Calculated properties

## ZnZrRh in P4/nmm
MACE-MPA-0 (machine-learned potential) results
ω_max(Γ) of the simulation cell: 197.2 cm-1

## SiC in P-6m2, -1% uniaxial strain along [0001]
r²SCAN+rVV10 results
unit-cell parameter a: 3.079 Å
c: 6.759 Å
calculated density: 2.400 g/cm3
mean NN distance: 1.778 Å
distance from silicon to the closest atom in its first coordination shell: 1.778 Å
longest Si bond length in the first coordination shell: 1.778 Å
experimental value: SiC (6H, P63mc): density 3.22 g/cm³ (ceramic, commercial pressure-densified, proprietary additives)

## GaIn4As3P2 in R3m, at 1 GPa
GGA-PBEsol results
remark: without LO-TO splitting
highest phonon wavenumber at q = 0 (without LO–TO splitting): 325 cm-1

## In₃Al₂P₂Sb₃ in R3m, #160
r²SCAN results
remark: without LO-TO splitting
highest phonon wavenumber at q = 0 (without LO–TO splitting): 416 cm-1

## CsAgBr2 in R-3m
GGA-PBEsol results
total (electronic + ionic) dielectric constant: 9.2

## Ti6N in Cmmm
PBEsol+U results
electronic DOS in a window of about ±0.2 eV centered on the Fermi energy: 0.652 states/eV per atom

## In₅NP₃As in Imm2, #44, ε_[100] = -3%, uniaxial
HSE results
calculated lowest direct bandgap: 0.312 eV

## ordered Hf₀.₅Ti₀.₅Ga in P4/mmm, #123
HSE results
calculated energy gap: 0.00 eV

## MgZnSn2As4 in I-4
GGA-PBEsol results
V/N: 26.2 Å^3/atom

## CdZn₂PBr₃ in Pm, #6
r²SCAN+rVV10 results
V/N: 27.0 Å^3/atom

## V4InC2Sb in P-6m2
SevenNet-0 (machine-learned potential) results
ΔHf: -0.36 eV per atom

## TaIr2Ni in P4/mmm
PET-OMat-S (machine-learned potential) results
remark: without LO-TO splitting
highest phonon wavenumber at q = 0 (without LO–TO splitting): 200 cm-1

## rhombohedral bismuth telluride in R3̄m, #166, +3% [112̄0] uniaxial strain, lateral dimensions fixed
LDA results
calculated lowest direct bandgap: 0.277 eV
experimental value: unstrained Bi2Te3 (R-3m): smallest direct gap 0.18 eV

## La₂YCd in P4/mmm, #123
r²SCAN+SOC results
ΔHf: -0.13 eV per atom

## AlBN₂ in Pmn2₁, #31
SCAN+rVV10 results
V/N: 8.0 Å^3/atom

## Rb2CsKAg4S4 in C2/m, +1% biaxial strain in the (100) plane
r²SCAN results
V/N: 27.6 Å^3/atom

## Sn₂SiGe₄C in Cm, #8
HSE results
remark: doubtful: it includes the strain energy of another functional's geometry
ΔHf: 0.38 eV per atom

## SrIrCuZn in R3m
GGA-PBEsol results
electronic DOS in a window of about ±0.2 eV centered on the Fermi energy: 0.435 states/eV per atom
average electron speed at the Fermi level: 4.773 10⁵ m/s
G_Hill: 30.17 GPa
polycrystalline Young's modulus (Hill): 79.36 GPa
C11: 173.6 GPa
C12: 80.01 GPa

## ZnHg₄S₄Te in I4̄, #82
HSE results
bulk elastic modulus: 56 GPa

## aluminum niobate in Cmmm, #65
r²SCAN results
effective mass of electrons: 0.93 mₑ

## CsRbLi₂Zn₂O₄ in C222, #21, +2% [001] uniaxial strain, lateral dimensions fixed
r²SCAN+D3(BJ)-ATM results
total (electronic + ionic) dielectric constant: 13.2

## FrCs2I2Br in Cm
GGA-PBEsol results
calculated lowest direct bandgap: 3.759 eV

## MgHg₃ZnTe₅ in R3m, #160, 1.5 GPa
HSE results
calculated lowest direct bandgap: 0.668 eV

## Mg₂YSi₂ in P4/mmm, #123, +0.8% biaxial strain parallel to (001)
PET-OMAD-S (machine-learned potential) results
E_strain: 1.246 meV/atom
average in-plane normal stress (+ tensile, − compressive): 1.246 GPa

## LaPdNiP₂ in I4̄m2, #119
MACE-MPA-0 (machine-learned potential) results
bulk elastic modulus: 131 GPa

## TaNi5 in P-62m
PET-OMat-S (machine-learned potential) results
C44: 67.06 GPa
polycrystalline Poisson's ratio ν (Hill average): 0.353
longitudinal sound speed in the polycrystalline material: 5.237 km s⁻¹
polycrystalline transverse sound velocity: 2.498 km s⁻¹
Debye temperature from elastic constants: 367.4 K

## Ca₃S₂Te in P3̄m1, #164, -1.5% biaxial strain parallel to (0001)
PET-OMat-S (machine-learned potential) results
V/N: 25.7 Å^3/atom

## AgNCO in P2₁/m, #11, +1% biaxial strain parallel to (001)
r²SCAN+D3(BJ) results
V/N: 14.3 Å^3/atom
experimental value: unstrained AgNCO (P21/m): volume 14.89 Å³/atom (diffraction)

## TiMnCoSn in F4̄3m, #216, under biaxial strain of +3% in the (001) plane, other dimensions fixed
HISS results
calculated lowest direct bandgap: 1.756 eV
E_strain: 35.18 meV/atom
average in-plane normal stress (+ tensile, − compressive): 13.11 GPa

## ordered IrIn₀.₅Ga₀.₅ in P4/mmm, #123
vdW-DF-cx results
lowest optical-branch frequency at the BZ center (negative for an imaginary mode): 74.74 cm-1

## low quartz (silica)
non-SCC DFTB (tight binding) results
V/N: 12.3 Å^3/atom
experimental value: volume 12.62 Å³/atom (diffraction)

## PbBi₂S₄ in R3̄m, #166
r²SCAN+rVV10 results
hole conductivity effective mass (directional harmonic mean): 0.689 mₑ